Computed values

PBEsol gives SnGe11Si2 (R3m) (under an applied pressure of 6 GPa) a volume of 21 Å³/atom.
SevenNet-l3i5 (machine-learned potential) gives Zn6Pd2Pt (C2/m) (-0.75% isotropic strain within the (001) plane) a volume of 15 Å³/atom.
r2SCAN gives Bi2Rb3Cs3 (P3m1) a volume of 55 Å³/atom.
HSE06 predicts that Ca2LaPt2PdGa3 (Amm2) (at 9 GPa) has a volume of 19 Å³/atom.
SevenNet-l3i5 (machine-learned potential) gives BaSrCdP2 (Cmc21) a volume of 29 Å³/atom.
MACE-MPA-0 (machine-learned potential) gives CoAg (R-3m) (at 8 GPa) a volume of 14 Å³/atom.
r2SCAN gives SnAg5 (Amm2) a volume of 18 Å³/atom.
Experiment gives unstrained TiPrGe (P4/nmm) a volume of 22.24 Å³/atom (diffraction). SevenNet-l3i5 (machine-learned potential) predicts that TiPrGe (P4/nmm) (+0.8% isotropic strain within the (100) plane) has a volume of 23 Å³/atom.